Benchmark for KMnCl3·2H2O (P-1)

Density
- calculated, r2SCAN+U: 2.23 g/cm³
- lab: 2.2 g/cm³ (293 K, flotation)
- lab: 2.22 g/cm³ (X-ray density)

Volume
- calculated, r2SCAN+U: 15.98 Å³/atom
- lab: 16.09 Å³/atom (diffraction)